Calculated properties

formula & space group & system & method & result & experimental value \\
\hline
3C-SiC & - & -1% uniaxial strain along [001] & HSE06 & calculated band gap 2.18 eV & unstrained SiC (F-43m): band gap 2.42 eV (2 K) \\
zinc blende GaSb & F-43m, No. 216 & +0.75% uniaxial strain along [111] & r2SCAN & energy relative to the unstrained cell 0.428 meV/atom; uniaxial stress, positive in tension 0.717 GPa & - \\
zinc-blende BeS & F-43m & at 6 GPa & LDA & calculated band gap 2.78 eV & BeS (F-43m) at ambient pressure: band gap 5.5 eV \\
normal spinel Mg$_{2}$SnO$_{4}$ & Fd-3m, No. 227 & - & PBEsol & volume 11.3 Å³/atom & - \\
wurtzite AlN & - & +1% biaxial strain in the (10-10) plane, other dimensions held & PBE+D3(BJ) & mean electron mass 0.31 m_e & - \\
Ge1 Si3 W2 & P4mm, No. 99 & - & PBE & density of states within about 0.2 eV of the Fermi level 0.124 states/eV per atom & - \\
GaBP2 & R3m & +4.5% uniaxial strain along [11-20] & PET-MAD-S 1.6 (machine-learned potential) & energy relative to the unstrained cell 16.84 meV/atom; uniaxial stress, positive in tension 7.500 GPa & - \\
chalcopyrite LiGaTe2 & I-42d & at 0.5 GPa & LDA & mean electron mass 0.45 m_e & - \\
wurtzite BP & P63mc & +2% uniaxial strain along [0001] & PBEsol & mean transverse strain -0.109 % & - \\
ScAgSe2 & P-3m1 & +1.5% biaxial strain in the (0001) plane, other dimensions held & GLLB-SC & hole mass (harmonic mean over directions) 0.313 m_e & - \\
Zn2SeTe & P-4m2 & +2% uniaxial strain along [001] & PBEsol & mean transverse strain -0.718 % & - \\
zinc blende ZnSe & - & - & PBEsol & shear modulus (Hill average) 28.71 GPa; Young's modulus (Hill average) 75.19 GPa; energy relative to the wurtzite structure -4.43 meV/atom; Poisson's ratio (Hill average) 0.309; longitudinal speed of sound in a polycrystal 4.401 km/s & shear modulus 28.9 GPa (polycrystal, ultrasonic pulse-echo overlap), Young's modulus 67 GPa (zincblende), Poisson's ratio 0.28 (sphalerite, CVD material), longitudinal speed of sound 4.27 km/s (298 K) \\